Calculated properties

Na2AsPS4 [P1, triclinic], +1% uniaxial strain along [001]
functional: r²SCAN
volume per atom: 23.5 Å³/atom

YClBr2 [C2/m, monoclinic], +2.25% biaxial strain in the (001) plane
functional: PET-MAD-S 1.6+D3(BJ) (machine-learned potential)
volume per atom: 35.1 Å³/atom

Hf3Si4C7 [R3m]
functional: r²SCAN
volume per atom: 12.7 Å³/atom

chalcopyrite ZnSnAs2 [I-42d]
functional: PBEsol
volume per atom: 25.0 Å³/atom
lab value: volume = 25.04 Å³/atom (diffraction)

CrAu3 [Pm-3m, cubic]
functional: AM05
volume per atom: 16.5 Å³/atom

SiO2 (silicon dioxide) [C2, monoclinic], -0.8% biaxial strain in the (010) plane
functional: SevenNet-0+D3(BJ) (machine-learned potential)
volume per atom: 14.8 Å³/atom
lab value: unstrained SiO2 (P3221): volume = 12.56 Å³/atom (diffraction)

AgAl [Pmma, orthorhombic]
functional: vdW-DF3-opt1
volume per atom: 16.3 Å³/atom
lab value: AgAl (R-3m): volume = 17.18 Å³/atom (diffraction)

TiTe (titanium monotelluride) [Pnma, orthorhombic]
functional: r²SCAN
volume per atom: 21.6 Å³/atom
lab value: TiTe (P63/mmc): volume = 20.34 Å³/atom (diffraction)